Calculated properties

In the lab, unstrained LiH (NaCl type, Fm-3m) shows a = 4.08 Å (298 K). In the lab, unstrained LiH (rock-salt, Fm-3m) shows a density of 0.8 g/cm³. LiH (Fm-3m) (-0.8% uniaxial strain along [111]) was studied in PBEsol, where its unit cell dimension a equals 3.964 Å, its mass density equals 0.848 g cm⁻³, its mean nearest-neighbour distance equals 1.982 Å, its d_min(H–first shell) equals 1.982 Å, its d_max from H to its first coordination shell equals 1.982 Å and its mean transverse strain ε_trans equals 0.047 %.

Within r²SCAN, WCrO6 (P4/mmm) (-1% biaxial strain in the (001) plane) is found to have a unit cell dimension a of 5.178 Å, a c lattice constant of 3.751 Å, a mass density of 5.479 g cm⁻³, a mean nearest-neighbour distance of 1.816 Å, a d_min(W–first shell) of 1.875 Å and a d_max from W to its first coordination shell of 1.881 Å.

Pb3Co2Si4O14 (C2) was studied in PBE+U, where its unit cell dimension a equals 14.68 Å, its unit-cell parameter b equals 8.698 Å, its c lattice constant equals 4.664 Å and its angle between the a and c axes of the conventional cell equals 90.50 degrees.

Measurements on BN (P-6m2) find a = 2.504, c = 6.661 Å (α, hexagonal). Measurements on BN (cubic, F-43m) find a density of 3.49 g/cm³ (polycrystal, compact pressed at 2440 C, no residual graphitic BN, water immersion). Within r2SCAN+rVV10, BN (P-6m2) is found to have a unit cell dimension a of 2.500 Å, a mass density of 2.340 g cm⁻³ and a mean nearest-neighbour distance of 1.444 Å.

AuCu2AsSe3S (Cm) (-1.5% uniaxial strain along [001]) was studied in PBE, where its unit cell dimension a equals 8.213 Å, its unit-cell parameter b equals 8.032 Å, its c lattice constant equals 5.490 Å, its mass density equals 6.127 g cm⁻³, its mean nearest-neighbour distance equals 2.371 Å and its d_min(S–first shell) equals 2.289 Å.

Within r²SCAN, Ca6MgTl (R-3m) (under biaxial strain of +3% in the (0001) plane) is found to have a unit cell dimension a of 5.976 Å, a c lattice constant of 28.25 Å, a mass density of 2.675 g cm⁻³, a mean nearest-neighbour distance of 3.490 Å, a d_min(Tl–first shell) of 3.368 Å and a d_max from Tl to its first coordination shell of 3.625 Å.

Within PBE+D3(BJ), MoTiS4 (P-3m1) is found to have a unit cell dimension a of 3.218 Å, a c lattice constant of 23.73 Å, a mass density of 4.245 g cm⁻³, a mean nearest-neighbour distance of 2.409 Å, a d_min(S–first shell) of 2.402 Å and a d_max from S to its first coordination shell of 2.414 Å.

When CePd2Si2 (I4/mmm) is measured, a = 4.221, c = 9.896 Å (4.2 K, neutron powder diffraction). Within PBEsol, CePd2Si2 (I4/mmm) is found to have a unit cell dimension a of 4.132 Å, a c lattice constant of 9.990 Å, a mass density of 7.965 g cm⁻³, a mean nearest-neighbour distance of 2.547 Å, a d_min(Si–first shell) of 2.336 Å and a d_max from Si to its first coordination shell of 2.457 Å.

SbGaSe2Te (Pm) was studied in PBE+D3(BJ), where its unit cell dimension a equals 6.909 Å, its unit-cell parameter b equals 3.914 Å, its c lattice constant equals 9.636 Å, its mass density equals 6.246 g cm⁻³, its mean nearest-neighbour distance equals 2.743 Å and its angle between the a and c axes of the conventional cell equals 103.2 degrees.

Within PBE, HfSi3O8 (C2) (uniaxial strain ∥ [001]: +1.6%) is found to have a unit cell dimension a of 7.551 Å, a unit-cell parameter b of 7.651 Å, a c lattice constant of 7.725 Å, a mass density of 2.907 g cm⁻³, a mean nearest-neighbour distance of 1.653 Å and a d_min(Hf–first shell) of 1.934 Å.

Pb2FeTaO6 (Fm-3m) (uniaxial strain ∥ [111]: +1%) was studied in r²SCAN (remark: not the ground state), where its unit cell dimension a equals 8.012 Å, its mass density equals 9.650 g cm⁻³, its mean nearest-neighbour distance equals 2.156 Å, its d_min(Ta–first shell) equals 1.986 Å, its d_max from Ta to its first coordination shell equals 1.986 Å and its mean transverse strain ε_trans equals -0.295 %.

Ga3Al3N3As2P (P31m) (-3.6% biaxial strain in the (0001) plane) was studied in PBEsol, where its unit cell dimension a equals 5.917 Å, its c lattice constant equals 6.047 Å, its mass density equals 4.645 g cm⁻³, its mean nearest-neighbour distance equals 2.031 Å, its d_min(As–first shell) equals 2.327 Å and its d_max from As to its first coordination shell equals 2.429 Å.

Within r²SCAN, ordered Ge0.375Si0.625 (Amm2) (under biaxial strain of +1.5% in the (001) plane) is found to have a unit cell dimension a of 3.963 Å, a unit-cell parameter b of 7.919 Å, a c lattice constant of 10.90 Å, a mass density of 3.477 g cm⁻³, a mean nearest-neighbour distance of 2.392 Å and a d_min(Ge–first shell) of 2.403 Å.

Within PBEsol, AlVN2H (P-6m2) (under biaxial strain of +1% in the (0001) plane) is found to have a unit cell dimension a of 2.937 Å, a c lattice constant of 5.993 Å, a mass density of 3.965 g cm⁻³, a mean nearest-neighbour distance of 1.830 Å, a d_min(V–first shell) of 2.042 Å and a d_max from V to its first coordination shell of 2.042 Å.

ordered Cd0.5Hg0.5Te (R3m) (uniaxial strain ∥ [1-100]: -0.5%) was studied in PBEsol, where its unit cell dimension a equals 4.590 Å, its c lattice constant equals 45.05 Å, its mass density equals 6.862 g cm⁻³, its mean nearest-neighbour distance equals 2.814 Å, its d_min(Hg–first shell) equals 2.815 Å and its d_max from Hg to its first coordination shell equals 2.824 Å.

As measured, SnO2 (P42/mnm) has a = 4.72, c = 3.17 Å and a density of 6.95 g/cm³ (cassiterite, single crystal). rutile SnO2 was studied in PBE, where its unit cell dimension a equals 4.832 Å, its c lattice constant equals 3.243 Å, its mass density equals 6.611 g cm⁻³ and its mean nearest-neighbour distance equals 2.092 Å.

Within PBEsol, Ba2AlTaO6 (P4/mmm) is found to have a unit cell dimension a of 3.992 Å, a c lattice constant of 7.973 Å, a mass density of 7.561 g cm⁻³ and a mean nearest-neighbour distance of 2.127 Å.

Within PBEsol, BaPbZnO3 (Imm2) (pressure: 2.5 GPa) is found to have a unit cell dimension a of 3.494 Å, a unit-cell parameter b of 4.187 Å, a c lattice constant of 13.16 Å, a mass density of 7.900 g cm⁻³, a mean nearest-neighbour distance of 2.157 Å and a Zn-site bond length averaged over the 4 nearest neighbours of 2.010 Å.

Sr2ZrTiO6 (Fm-3m) (+1% biaxial strain in the (111) plane) was studied in r²SCAN, where its unit cell dimension a equals 8.092 Å, its mass density equals 5.144 g cm⁻³, its mean nearest-neighbour distance equals 2.149 Å, its d_min(O–first shell) equals 1.965 Å, its d_max from O to its first coordination shell equals 2.082 Å and its strain perpendicular to the (111) plane equals -0.739 %.

Within PBE, Ag3Ga3Sn2 (Pmm2) (pressure: 0.5 GPa) is found to have a unit cell dimension a of 4.626 Å, a unit-cell parameter b of 5.844 Å, a c lattice constant of 6.138 Å, a mass density of 7.708 g cm⁻³, a mean nearest-neighbour distance of 2.888 Å and a d_min(Sn–first shell) of 2.981 Å.

Within PBEsol, GaAl5N6 (P3m1) is found to have a unit cell dimension a of 3.124 Å, a c lattice constant of 15.06 Å, a mass density of 3.764 g cm⁻³ and a mean nearest-neighbour distance of 1.899 Å.

Within PBEsol, TiNiSi4 (P2/c) (pressure: 5 GPa) is found to have a unit cell dimension a of 5.642 Å, a unit-cell parameter b of 4.493 Å, a c lattice constant of 5.967 Å, a mass density of 4.811 g cm⁻³, a mean nearest-neighbour distance of 2.413 Å and a d_min(Ti–first shell) of 2.548 Å.

NbVN2 (P3m1) (under biaxial strain of -1% in the (0001) plane) was studied in PBE, where its unit cell dimension a equals 2.835 Å, its c lattice constant equals 11.14 Å, its mass density equals 7.362 g cm⁻³, its mean nearest-neighbour distance equals 2.126 Å, its d_min(Nb–first shell) equals 2.183 Å and its d_max from Nb to its first coordination shell equals 2.236 Å.

Within rev-vdW-DF2, Ge4SSe2Te (Pm) (+1% uniaxial strain along [010]) is found to have a unit cell dimension a of 4.407 Å, a unit-cell parameter b of 3.959 Å, a c lattice constant of 11.09 Å, a mass density of 5.221 g cm⁻³, a mean nearest-neighbour distance of 2.558 Å and a d_min(Se–first shell) of 2.574 Å.

AlB3N4 (Pmm2) (at 4.5 GPa) was studied in rev-vdW-DF2, where its unit cell dimension a equals 2.617 Å, its unit-cell parameter b equals 5.780 Å, its c lattice constant equals 9.358 Å, its mass density equals 2.708 g cm⁻³, its mean nearest-neighbour distance equals 1.476 Å and its d_min(B–first shell) equals 1.412 Å.

InGaO3 (R-3) was studied in PBEsol, where its unit cell dimension a equals 5.242 Å, its c lattice constant equals 14.12 Å, its mass density equals 6.898 g cm⁻³, its mean nearest-neighbour distance equals 1.988 Å, its d_min(In–first shell) equals 2.110 Å and its d_max from In to its first coordination shell equals 2.277 Å.

Within PBEsol, Li2MnNb3O8 (R3m) is found to have a unit cell dimension a of 6.002 Å, a c lattice constant of 15.22 Å, a mass density of 4.990 g cm⁻³ and a mean nearest-neighbour distance of 2.000 Å.

As measured, Nb2CAs (P63/mmc) has a = 3.31, c = 11.9 Å (MAX phase) and a density of 8.025 g/cm³ (theoretical density from lattice parameters). Within r²SCAN, Nb2CAs MAX phase is found to have a unit cell dimension a of 3.344 Å, a c lattice constant of 11.87 Å, a mass density of 7.879 g cm⁻³, a mean nearest-neighbour distance of 2.342 Å, a d_min(As–first shell) of 2.674 Å and a d_max from As to its first coordination shell of 2.674 Å.

Measurements on unstrained Ge (4-layer polytype, P63/mmc) find a = 3.99, c = 13.107 Å (powder X-ray diffraction refinement). Measurements on unstrained Ge (Fd-3m) find a density of 5.36 g/cm³ (298 K). 4H-Ge (P63/mmc) (-1.2% biaxial strain in the (0001) plane) was studied in PBE, where its unit cell dimension a equals 4.025 Å, its c lattice constant equals 13.40 Å, its mass density equals 5.132 g cm⁻³, its mean nearest-neighbour distance equals 2.475 Å, its d_min(Ge–first shell) equals 2.475 Å and its d_max from Ge to its first coordination shell equals 2.509 Å.

IrPt2NiSi2 (R-3m) was studied in LDA, where its unit cell dimension a equals 3.364 Å, its c lattice constant equals 26.55 Å, its mass density equals 13.35 g cm⁻³, its mean nearest-neighbour distance equals 2.386 Å, its d_min(Ir–first shell) equals 2.695 Å and its d_max from Ir to its first coordination shell equals 2.695 Å.

Mo3CrB3 (Cmcm) was studied in PBE, where its unit cell dimension a equals 3.107 Å, its unit-cell parameter b equals 8.618 Å and its c lattice constant equals 11.05 Å.

Within PBEsol, Cd2ZnTe3 (Imm2) (+1.5% uniaxial strain along [001]) is found to have a unit cell dimension a of 4.449 Å, a unit-cell parameter b of 13.38 Å, a c lattice constant of 6.459 Å, a mass density of 5.814 g cm⁻³, a mean nearest-neighbour distance of 2.693 Å and a d_min(Zn–first shell) of 2.630 Å.